Calculated properties

Task: estimate the MACE-MPA-0 (machine-learned potential) result for RuIrCo (Imm2).
Answer: cell volume per atom 13 Å³/atom

Task: estimate the AM05 result for orthorhombic BiTl2AsCl8 (Immm).
Answer: harmonic average of the effective mass of holes over crystal directions 0.580 m_e

Q: What does PET-MAD-S 1.6+D3(BJ) (machine-learned potential) give for rhombohedral ordered In0.5Ga0.5Se (R3m)?
A: The Hill shear modulus is 17.78 GPa, the aggregate Young's modulus Y (VRH) is 44.70 GPa, the C11 is 80.92 GPa, the C12 is 23.51 GPa, the C13 is 12.41 GPa and the C33 is 38.64 GPa.

Task: estimate the PET-OMAD-S (machine-learned potential) result for the (11-20) surface of CsCd4P3 (R-3m) (8.7 Å film).
Answer: surface energy per unit area 0.4 J m⁻²

Task: estimate the DFT-PBEsol result for Co2TiSnO6 (R3) (remark: doubtful: it includes the strain energy of another functional's geometry).
Answer: formation energy from the elements -1.7 eV atom⁻¹

Q: What does HSE06@PBE give for the anatase HfO2(001) surface (thickness t = 5.2 Å)?
A: The ionization potential is 7.1 eV.

Q: What does DFT-PBE give for the trigonal Te(0001) surface (P3221) (thickness t = 4.0 Å)?
A: The surface energy per unit area is 0.4 J m⁻².

Task: estimate the LAK result for neutral antisite phosphorus on the boron sublattice (P_B) (4-fold site) in trigonal B2NP (P3m1) (simulation box of 36 atoms).
Answer: calculated HOMO-LUMO energy gap ΔE_HL 0.000 eV

Task: estimate the rev-vdW-DF2 result for a two-dimensional (2D) nanosheet of monoclinic BiSbSeTe2 (C2/m) (1L nanosheet).
Answer: ionization potential 5.3 eV

Q: What does DFT-PBEsol give for LiAlF4 (P-43m)?
A: The lattice constant a is 4.146 Å, the calculated density is 2.561 g/cc, the mean nearest-neighbour distance is 1.731 Å and the shortest nearest-neighbor distance is 1.699 Å.

Q: What does WC give for a nitrogen dopant on an oxygen site (N_O) (site 2 of 5) in monoclinic ordered Cd0.4Zn0.6O (Cm) (1-in-15 replacement)?
A: The calculated HOMO-LUMO energy gap ΔE_HL is 0.041 eV.

Task: estimate the DFT-PBE result for a lead dopant on a scandium site (Pb_Sc) (site 1 of 2) in monoclinic AlSc2Y2N5 (Cm) (25% Pb substitution).
Answer: lattice constant a 11.04 Å, b 3.402 Å, lattice constant c 8.174 Å, average distance from the dopant site to its 6 nearest neighbors 2.554 Å and per-atom volume change ΔV/V_0 6.215 %

When YOF (R-3m) is measured, the volume is 13.10 Å³/atom (diffraction).
Task: estimate the DFT-PBE result for rhombohedral YOF (R-3m).
Answer: cell volume per atom 13 Å³/atom

Experimentally, the (110) surface of InSb (F-43m) has an electron affinity of 4.59 eV (single crystal, (110) face, photoelectric threshold minus gap).
Q: What does HSE03 give for the InSb(110) surface (thickness t = 9.2 Å)?
A: The EA is 3.6 eV.

In the lab, SiO2 (C2221) shows a volume of 15.08 Å³/atom (diffraction).
Task: estimate the SevenNet-0+D3(BJ) (machine-learned potential) result for orthorhombic tridymite (SiO2) (C2221).
Answer: cell volume per atom 15 Å³/atom

Task: estimate the DFT-PBEsol result for the tetragonal NiPtCo(110) surface (I4mm) (thickness t = 5.6 Å).
Answer: mean nearest-neighbour distance 2.435 Å, slab thickness between the outermost nuclei 3.789 Å and shortest nearest-neighbor distance 2.350 Å

Task: estimate the DFT (LDA) result for a phosphorus dopant on a sulfur site (P_S) (site 1 of 2) in tetragonal ordered PbS0.75Se0.25 (P4/mmm) (1-in-12 replacement) (remark: doubtful: it includes the strain energy of another functional's geometry).
Answer: substitution energy 1.8 eV

In experiments on undoped Si3N4 (P31c), the optical gap is 5.6 eV (powder, diffuse reflectance edge).
Q: What does HSE06@PBE give for C substituting for N (site 4 of 4) in alpha-Si3N4 (P31c) (1 in 16)?
A: The calculated max. energy gap near E_F is 3.146 eV, the calculated HOMO-LUMO energy gap ΔE_HL is 2.545 eV, the net spin magnetisation per cell is 1 μB and the highest spin moment of any atom is 0.230 μB.

Q: What does PBE+D3(BJ) give for hexagonal ordered GaTe0.5Se0.5 (P-6m2)?
A: The formation energy from the elements is -0.4 eV atom⁻¹.

Q: What does PBE+D3(BJ) give for the rhombohedral ZnCuSe2(11-20) surface (R3m) (thickness t = 5.8 Å) (remark: doubtful: it includes the strain energy of another functional's geometry)?
A: The surface energy per unit area is 0.7 J m⁻².

Q: What does PW91 give for the orthorhombic PtSi(010) surface (thickness t = 5.5 Å)?
A: The density of states within about 0.2 eV of the Fermi energy is 0.408 states/eV per atom.

Task: estimate the DFT-PBE result for tetragonal ordered Zr0.5Hf0.5O2 (P-4m2).
Answer: cell volume per atom 11 Å³/atom

Task: estimate the DFT (LDA) result for the rhombohedral CsICl2(11-20) surface (R-3m) (thickness t = 15.0 Å).
Answer: EA 3.9 eV

Q: What does DFT-PBE give for trigonal ordered Mg0.5Cd0.25Zn0.25O (P3m1) (remark: doubtful)?
A: The mean high-frequency relative permittivity is 4.358 and the n_avg (long-wavelength limit, mean over directions) is 2.088.